First-principles data

Formula	Symmetry	Case	Functional	Remark	Result	experiment
TiV2NbO8	Pm	-1.5% uniaxial strain along [001]	LDA	-	calculated band gap 0.00 eV	-
WHf$_{3}$Se$_{2}$Te$_{6}$	P3m1	-	rev-vdW-DF2	-	average DOS within approximately ±0.4 eV of the Fermi level 0.408 states/eV per atom	-
InGaAlSb3	P3m1	-	PET-OMAD-S (machine-learned potential)	-	elastic modulus C$_{44}$ 20.02 GPa	-
TaVS$_{2}$Se$_{2}$	P3m1	on the lattice of TaReS2Se2	LDA	-	magnetic moment 0.13 Bohr magnetons per atom	-
Ti	Im-3m	-	spline MEAM (force field)	-	V/N 17.5 Å^3/atom	volume 17.68 Å³/atom (298 K, diffraction)
Co$_{2}$Cu	P$\bar{3}$m1	-	PBE	-	V/N 11.3 Å^3/atom	-
Pt$_{3}$GeSe$_{4}$	-	atomically thin sheet	HSEsol	-	calculated lowest direct bandgap 0.921 eV	-
CrNi4	I4/m	on the lattice of NbNi4	PBEsol	doubtful	magnetic moment 0.07 Bohr magnetons per atom	-
HgZnSTe	P3m1	+0.75% biaxial strain in the (0001) plane	r2SCAN	doubtful: the gap is so narrow that the bands may be crossed or inverted	calculated band gap 0.10 eV	-
Ba$_{3}$SiSe	Pm$\bar{3}$m	-	PBE	-	lowest zone-center optical phonon frequency (negative if imaginary) -86.04 1/cm	-
Sn$_{5}$Si$_{6}$	C2/c	-	PBEsol	-	formation energy 0.27 eV atom⁻¹	-
TaMn$_{2}$ Laves phase	-	-	SevenNet-l3i5 (machine-learned potential)	-	formation energy -0.27 eV atom⁻¹	formation enthalpy -0.1503 eV/atom (C14 Laves, MgZn2-type, high-temperature direct synthesis calorimetry)
Ta2NbVO10	Pm	-0.8% biaxial strain in the (001) plane	r2SCAN	-	lattice parameter a 3.891 angstrom; unit cell dimension b 3.750 angstrom; lattice constant c 12.79 angstrom; ρ 5.925 g cm⁻³; mean nearest-neighbor separation 1.836 angstrom; shortest V nearest-neighbour distance 1.604 angstrom	-
TaNbP$_{2}$	Pmm2	Pmm2 order with 38% unlike pairs	r2SCAN	-	average DOS within approximately ±0.4 eV of the Fermi level 0.187 states/eV per atom; relative energy vs. the Pmm2 ordering with 25% heteroatomic pairs -0.445 meV atom⁻¹	-
CsRbLi4Br6	C2/m	-	HSE06@PBE	-	calculated band gap 5.25 eV	-
GeTiO3	R-3	-3% biaxial strain in the (0001) plane	rev-vdW-DF2	doubtful	strain component in the direction normal to (0001) 2.575 %	-